crystal, symmetry, system, method, remark, result, measured
Zr4NiPt3Ge4, Pm, +1.5% uniaxial strain along [010], r2SCAN, -, "density of states within about 0.4 eV of the Fermi level 0.305 states/eV per atom; energy relative to the unstrained cell 2.155 meV/atom; uniaxial stress, positive in tension 2.829 GPa", -
SnWS3Se, No. 12, -, LDA, doubtful: it includes the strain energy of another functional's geometry, energy of formation -0.43 eV per atom, -
Zr6MnSn2, P-62m, at 2 GPa, LDA, -, density of states within about 0.2 eV of the Fermi level 1.113 states/eV per atom, -
W2TaS2Se2Te2, P3m1, -, rev-vdW-DF2, -, density of states within about 0.2 eV of the Fermi level 0.465 states/eV per atom, -
WRu8, No. 139, -, HSE03, -, lowest optical phonon at the zone centre (negative if imaginary) 116.0 cm⁻¹, -
Ba2CdSeO6, Fm-3m, -, r2SCAN, -, Poisson's ratio (Hill average) 0.280; longitudinal speed of sound in a polycrystal 5.684 km/s; transverse speed of sound in a polycrystal 3.140 km/s; elastic Debye temperature 435.3 K, -
PtNi3Al4, Im-3m, -, LDA, -, volume 12.1 Å³ per atom, -
WAl8, No. 139, +1% biaxial strain in the (001) plane, PET-OMat-S (machine-learned potential), -, volume 16.2 Å³ per atom, -
BaAl2HfO6, No. 148, -, LC-ωPBE, -, calculated smallest direct gap 11.05 eV, -
CrBiSe2, No. 166, on the lattice of CrBiS2, PBEsol+DMFT, -, largest lasting moment of a d shell in the paramagnet 3.050 μB; largest instantaneous moment of a d shell 3.293 μB, -
ScTiRu6B, No. 131, -, PBEsol, -, density of states within about 0.4 eV of the Fermi level 1.145 states/eV per atom; energy relative to the F-43m order -12.86 meV/atom, -
Zr3TaC2N2, No. 166, -, SCAN, doubtful: it includes the strain energy of another functional's geometry, energy of formation -1.46 eV per atom, -
ZrNbV4, Cm, -, r2SCAN, -, mean distance from the Nb site to its 16 nearest neighbours 3.013 Å, -
niobium gallium carbide (Nb2GaC), No. 166, on the lattice of V2GaC, r²SCAN+SOC, -, density of states within about 0.2 eV of the Fermi level 0.350 states/eV per atom; mean Fermi velocity 6.234 10⁵ m/s, -
tin monoselenide (SnSe), No. 11, -2% uniaxial strain along [100], HISS+SOC, -, calculated smallest direct gap 0.994 eV; hole mass (harmonic mean over directions) 0.132 m_e, "unstrained SnSe (orthorhombic (GeS-type, Pnma)): smallest direct gap = 1.07 eV (single crystal, 20 K, photoreflectance); unstrained SnSe (orthorhombic, distorted NaCl, Pnma): hole mass = 0.15 m_e"
Sc3InGa2Al4N10, No. 5, -, HSE06, -, calculated smallest direct gap 3.792 eV, -